r²SCAN+rVV10 gives BiSb7Te12 (C2/m) an atomic volume of 33.1 Å³/atom.

r2SCAN gives ThNi<sub>2</sub>Sn<sub>2</sub> (P4/nmm) an atomic volume of 19.7 Å³/atom.

r2SCAN predicts that Dy<sub>3</sub>Y<sub>2</sub>S<sub>7</sub> (C2/m) has an atomic volume of 22.8 Å³/atom.

r²SCAN+rVV10 gives Ba<sub>2</sub>TmInSe<sub>5</sub> (Cmc2<sub>1</sub>) an atomic volume of 29.4 Å³/atom.

r²SCAN+rVV10 predicts that Cs<sub>2</sub>SnAs<sub>2</sub> (Ibam) has an atomic volume of 39.3 Å³/atom. As measured, it has a volume of 39.40 Å³/atom (diffraction).

r2SCAN predicts that SrZn(SO<sub>3</sub>)<sub>2</sub> (P2<sub>1</sub>/c) has an atomic volume of 15.6 Å³/atom.

r²SCAN+rVV10 predicts that PbNi<sub>7</sub>C<sub>32</sub>O<sub>32</sub> (P1) has an atomic volume of 16.4 Å³/atom.

HSE06 predicts that SnTe<sub>7</sub>S<sub>8</sub>O<sub>32</sub> (P1) has an atomic volume of 15.3 Å³/atom.

r²SCAN+rVV10 gives NdGa<sub>6</sub> (P4/nbm) an atomic volume of 19.3 Å³/atom.

r2SCAN gives TiW<sub>2</sub>Re (F-43m) an atomic volume of 15.4 Å³/atom.

r2SCAN predicts that Pd<sub>5</sub>Zn<sub>2</sub>Al (Pbam) has an atomic volume of 14.2 Å³/atom.

r2SCAN gives MgCoGe<sub>2</sub> (Cmcm) an atomic volume of 15.1 Å³/atom.

HSE06 gives stannite Cu<sub>2</sub>HgGeS<sub>4</sub> an atomic volume of 20.2 Å³/atom. As measured, it has a volume of 19.84 Å³/atom (diffraction).

HSE06 gives sodium thiocarbonate (C2/c) an atomic volume of 22.2 Å³/atom.

r2SCAN predicts that Ag<sub>7</sub>Te<sub>2</sub>Se<sub>2</sub> (Cm) has an atomic volume of 24.1 Å³/atom.

r2SCAN predicts that TaRuSi (Ima2) has an atomic volume of 14.5 Å³/atom.

PBEsol gives Tc5Si3 (I4/mcm) an atomic volume of 13.2 Å³/atom.

r2SCAN gives VCu2 (I4/mmm) an atomic volume of 12.3 Å³/atom.

r²SCAN+rVV10 gives Bi<sub>10</sub>Te<sub>3</sub> (R-3m) an atomic volume of 35.3 Å³/atom.

r²SCAN+U gives lithium cobalt arsenate (Pnma) an atomic volume of 10.9 Å³/atom.

r2SCAN gives Sc<sub>3</sub>CuAl<sub>3</sub>Ge<sub>2</sub> (P-62m) an atomic volume of 17.2 Å³/atom.

r2SCAN predicts that inverse perovskite Nd₃PbN has an atomic volume of 25.3 Å³/atom.

r2SCAN gives La3SbN2 (Pmmn) an atomic volume of 24.6 Å³/atom.

r2SCAN predicts that Pd8Bi (I4/mmm) has an atomic volume of 15.8 Å³/atom.